Calculated properties

Within GGA-PBE, Pd8In3Sb (No. 187) is found to have a D(E) averaged from about 0.4 eV below to about 0.4 eV above EF of 0.430 states/eV per atom.
Within DFT-LDA, Si3C2Ge (No. 156) (remark: doubtful: the average over energy may be far from the value at the Fermi level itself, and can even change the other way) is found to have a D(E) averaged from about 0.4 eV below to about 0.4 eV above EF of 0.225 states/eV per atom.
MgZn (No. 194) was studied in r²SCAN, where its D(E) averaged from about 0.4 eV below to about 0.4 eV above EF equals 0.303 states/eV per atom.
Within GGA-PBE, hexagonal iron germanide (no spin) (remark: doubtful) is found to have a D(E) averaged from about 0.4 eV below to about 0.4 eV above EF of 1.533 states/eV per atom.
IrCo2Cu2Al10 (P4mm) (+2% biaxial strain in the (001) plane) was studied in GGA-PBEsol, where its D(E) averaged from about 0.4 eV below to about 0.4 eV above EF equals 0.447 states/eV per atom and its strain energy per atom equals 7.620 meV/atom.
Cu6InAuS4 (No. 148) was studied in GGA-PBEsol (remark: doubtful), where its D(E) averaged from about 0.4 eV below to about 0.4 eV above EF equals 0.220 states/eV per atom.
Within LAK, HfTaFe4 (No. 186) is found to have a D(E) averaged from about 0.4 eV below to about 0.4 eV above EF of 0.567 states/eV per atom, a spin polarization P close to the Fermi level of 16.58 % and a highest spin magnetic moment among all atomic sites of 2.620 Bohr magnetons.
TaNb2N3 (No. 10) was studied in r2SCAN+rVV10, where its D(E) averaged from about 0.4 eV below to about 0.4 eV above EF equals 0.426 states/eV per atom.
Within GGA-PBE, AuFeOTe (No. 67) is found to have a D(E) averaged from about 0.4 eV below to about 0.4 eV above EF of 0.725 states/eV per atom and a highest spin magnetic moment among all atomic sites of 3.168 Bohr magnetons.
Within r²SCAN, CoPdNi2Si8 (No. 8) (-0.8% biaxial strain in the (010) plane) is found to have a D(E) averaged from about 0.4 eV below to about 0.4 eV above EF of 0.179 states/eV per atom, a strain energy per atom of 1.690 meV/atom and an average in-plane normal stress (+ tensile, − compressive) of -2.444 GPa.
CrPtO2 (No. 12) (+2% biaxial strain in the (010) plane, other dimensions held) was studied in GGA-PBEsol (remark: doubtful: the average over energy may be far from the value at the Fermi level itself, and can even change the other way), where its D(E) averaged from about 0.4 eV below to about 0.4 eV above EF equals 0.211 states/eV per atom.
Within DFT-LDA, Co4B3 (C2/c) is found to have a D(E) averaged from about 0.4 eV below to about 0.4 eV above EF of 1.023 states/eV per atom, a spin polarization P close to the Fermi level of -8.99 % and a highest spin magnetic moment among all atomic sites of 0.133 Bohr magnetons.
TaMoN2 (No. 12) was studied in GGA-PBEsol, where its D(E) averaged from about 0.4 eV below to about 0.4 eV above EF equals 0.377 states/eV per atom.
HfZrSi3Ge (Cm) was studied in GGA-PBEsol, where its D(E) averaged from about 0.4 eV below to about 0.4 eV above EF equals 0.297 states/eV per atom.
RuCo2PdSi8 (P2/m) was studied in GGA-PBEsol, where its D(E) averaged from about 0.4 eV below to about 0.4 eV above EF equals 0.343 states/eV per atom.
A 2D form of niobium diselenide was studied in DFT-LDA, where its D(E) averaged from about 0.4 eV below to about 0.4 eV above EF equals 0.526 states/eV per atom.
Mn3SnN (R-3m) (+1.6% biaxial strain in the (0001) plane) was studied in DFT-LDA, where its D(E) averaged from about 0.4 eV below to about 0.4 eV above EF equals 0.624 states/eV per atom and its highest spin magnetic moment among all atomic sites equals 3.036 Bohr magnetons. In experiments on unstrained Mn3SnN (Pm-3m), the ordered moment is 2.5 μB (powder, for Mn, 250 K, neutron diffraction).
Within GGA-PBEsol, α-Fe2O3 (R-3c) (spins ferromagnetic) is found to have a D(E) averaged from about 0.4 eV below to about 0.4 eV above EF of 0.766 states/eV per atom, a spin polarization P close to the Fermi level of -77.13 % and a highest spin magnetic moment among all atomic sites of 0.939 Bohr magnetons. In experiments on Fe2O3 (α, R-3c), the ordered moment is 4.9 μB (for Fe, 4.2 K).
BiPd (P21/c) was studied in GGA-PBE, where its D(E) averaged from about 0.4 eV below to about 0.4 eV above EF equals 0.469 states/eV per atom and its relative energy E_rel (reference: Cmc21 structure) equals -3.85 meV/atom.
Ti3TaNb2C6 (P2/m) was studied in r²SCAN, where its D(E) averaged from about 0.4 eV below to about 0.4 eV above EF equals 0.281 states/eV per atom.
SrTiZn6Ge3 (No. 174) was studied in BLYP, where its D(E) averaged from about 0.4 eV below to about 0.4 eV above EF equals 0.405 states/eV per atom.
Within GFN1-xTB (tight binding), W3ReS8 (No. 187) (at 4.5 GPa) (remark: doubtful: it relaxed to a cell whose proportions differ from the given one's by over 8%) is found to have a D(E) averaged from about 0.4 eV below to about 0.4 eV above EF of 0.219 states/eV per atom.
Within GGA-PBEsol, Ni7Al2Sn2 (P-6m2) is found to have a D(E) averaged from about 0.4 eV below to about 0.4 eV above EF of 0.600 states/eV per atom.
PtBiSb (No. 146) was studied in DFT-LDA, where its D(E) averaged from about 0.4 eV below to about 0.4 eV above EF equals 0.296 states/eV per atom.